DFT results

Within HSE06, GaSe (space group P-62c) is found to have a theoretical band gap Eg of 2.07 eV. Experiment gives GaSe (phase not stated) a band gap of 2.02 eV (298 K).

Within r2SCAN, MoZr₂C₃ (space group P6₃/mmc) is found to have a ΔHf of -0.72 eV per atom.

A neutral O vacancy in Li8HfO6 (space group R-3) was studied in r2SCAN, where its change in net spin moment caused by a single vacancy equals 0.00 μB.

WSr₂₄Si₇O₈ (space group Pm) was studied in HSE06, where its theoretical band gap Eg equals 0.73 eV.

Within HSE06, Ti₁₆Ge₈O₄₇Se (space group P1) (spin-unpolarized) is found to have a theoretical band gap Eg of 3.84 eV.

Within r2SCAN, Hf₃CsN₄ (space group R3̄m) is found to have a V/N of 14.3 Å³/atom.

rhombohedral perovskite GaLaO₃ was studied in HSE06, where its ΔHf equals -2.79 eV per atom.

Within r2SCAN, Fe₇Ge₄ (space group Cmcm) is found to have a ΔHf of 0.03 eV per atom.

PdNb (space group Pnma) was studied in LDA, where its density equals 10.64 g/cm3, its energy above the convex hull of competing phases equals 165 meV atom⁻¹ and its N(EF) equals 1.19 per eV per atom.

Within r2SCAN+U+rVV10, spinel MoNa₂O₄ is found to have a V/N of 13.1 Å³/atom. In experiments on it, the volume is 13.50 Å³/atom (298 K, diffraction).

Within r2SCAN+rVV10, RuScBa₃AsO₄ (space group P4/nmm) is found to have a density of 6.21 g/cm3, an energy above the convex hull of competing phases of 12 meV atom⁻¹, a cohesive energy of 5.86 eV per atom and a N(EF) of 0.09 per eV per atom.

GdCa₆NaF₁₆ (space group P6̄m2) was studied in PBE0 (remark: the magnetic order is undecided), where its magnetization M equals 0.29 Bohr magnetons per atom.